| Crystal | Space group | System | expt. | Method | Remark | Result |
|---|---|---|---|---|---|---|
| KCuO | Cmcm | - | - | SevenNet-l3i5 (machine-learned potential) | - | ΔE_f -1.00 eV atom⁻¹ |
| Pt1 Ru2 | P-62m | keeping the Ru2Ni lattice | - | DFT (r2SCAN) | - | mean NN distance 2.572 Å; average of the 12 shortest interatomic distances from the Pt site 2.616 Å |
| Fe1 Ir2 Ta1 | I-4m2 | - | - | DFT (PBEsol) | not the ground state | mean density of states in a window of roughly ±0.2 eV centred on E_F 0.928 states/eV per atom; mean magnitude of the group velocity on the Fermi surface 3.123 10⁵ m/s; spin polarization near E_F -16.78 %; G_VRH 163.0 GPa; E_Hill 411.0 GPa; elastic stiffness c11 464.2 GPa |
| In2 N7 Sc3 Y2 | R3m | (0001) in-plane biaxial strain of -3% | - | hybrid DFT (HSE06) | - | computed band gap E_g 1.40 eV |
| Hf2 N1 Pd1 | P6_3/mmc | - | - | DFT (r2SCAN) | - | ρ_ph(300 K) in the ab plane 48.24 μΩ cm; ρ_c (phonon-limited, 300 K) 54.98 μΩ cm; λ_ep 0.635; electron mean free path λ (300 K) 2.736 nm |
| Cd5 S4 Sn1 Te2 | P3m1 | keeping the Cd5ZnS4Te2 lattice | - | PET-OMat-S (machine-learned potential) | without LO-TO splitting | highest-frequency Γ mode without LO–TO splitting 294 cm⁻¹ |
| Br1 Cl3 Pd1 Tl2 | Amm2 | - | - | TASK | - | hole effective mass (harmonic mean over directions) 0.729 mₑ |
| Al1 Ga1 K2 Se4 | I-4 | - | - | DFT (r2SCAN) | - | hole effective mass (harmonic mean over directions) 0.707 mₑ; ω_max(Γ) of the simulation cell 366.5 cm⁻¹; alloy formation enthalpy from the I-42d parent compounds KGaSe2 and KAlSe2 0.590 meV atom⁻¹ |
| In1 N1 Sc2 | R-3m | - | - | r2SCAN+D3(BJ)-ATM | - | mean density of states in a window of roughly ±0.2 eV centred on E_F 0.491 states/eV per atom; mean magnitude of the group velocity on the Fermi surface 4.773 10⁵ m/s; ħω_p (directional average) 4.455 eV; in-plane Drude plasma frequency 5.060 eV; ħω_p,c 2.885 eV; orientation-averaged ρλ product 13.17 10⁻¹⁶ Ω m² |
| La5 Lu3 O12 | Pm | - | - | DFT (PBEsol) | doubtful: the cell and its end members may not have kept one structure | alloy formation enthalpy from the Pnma parent compounds La2O3 and Lu2O3 60.63 meV atom⁻¹ |
| Au1 Ca2 | Cmce | - | - | PET-MAD-S 1.6 (machine-learned potential) | doubtful: it relaxed to a cell whose proportions differ from the given one's by over 8% | volume per atom 33.1 Å³/atom |
| O8 Pb1 S2 Sr1 | P-3m1 | - | - | MACE-MPA-0 (machine-learned potential) | - | B_0 43 GPa |
| C1 Na1 O3 | R-3c | - | - | SevenNet-0 (machine-learned potential) | - | ΔE_f -1.44 eV atom⁻¹ |
| Mn1 Nb2 | I4/mcm | - | - | OFR2 | - | net spin moment 0.34 μ_B/atom |
| Cu1 Ga1 Hg2 Se4 | I-4 | - | - | DFT (PBEsol) | - | volume per atom 24.9 Å³/atom |
| Ca1 P4 Zn5 | P-3m1 | - | - | DFT-LDA | - | ΔE_f -0.40 eV atom⁻¹ |
| As2 Hf1 Ti2 Zr1 | I4mm | P = 2.5 GPa | - | DFT (r2SCAN) | - | softest optical mode frequency at q = 0 (negative if unstable) 105.8 cm⁻¹ |
| Au2 Hf1 Mg1 | Fm-3m | keeping the MgHfPd2 lattice | - | DFT (PBEsol) | - | softest optical mode frequency at q = 0 (negative if unstable) 88.74 cm⁻¹ |
| Ga4 Mn1 | Im-3m | biaxially strained by +2% in the (001) plane, cell otherwise fixed | unstrained Ga4 Mn1 (cubic PtHg4 type, Im-3m): ordered moment 0.8 μB (for Mn, 1.5 K, neutron powder diffraction) | HISS | - | mean density of states in a window of roughly ±0.4 eV centred on E_F 0.291 states/eV per atom; largest on-site spin moment 3.523 μ_B; E(ε) − E(0) 5.882 meV atom⁻¹; mean in-plane normal stress in the tension-positive convention 2.504 GPa |
| Ga1 Na1 Se2 | I-42d | - | - | DFT (r2SCAN) | - | ΔE_f -1.02 eV atom⁻¹ |
| Cs1 Rb1 S4 Y2 | P-6m2 | - | - | DFT (PBEsol) | - | Debye temperature Θ_D from the average sound velocity 288.6 K |
| Nb4CuSn | I422 | - | - | AM05 | doubtful: it includes the strain energy of another functional's geometry | ΔE_f 0.05 eV atom⁻¹ |
| AlSb (aluminum antimonide) | - | biaxially strained by -3.6% in the (001) plane, cell otherwise fixed | - | DFT (PBEsol) | - | E(ε) − E(0) 31.46 meV atom⁻¹; mean in-plane normal stress in the tension-positive convention -5.109 GPa |
| Br4 Nb1 O1 Tl1 | C2 | - | - | SCAN0 | - | computed band gap E_g 2.75 eV |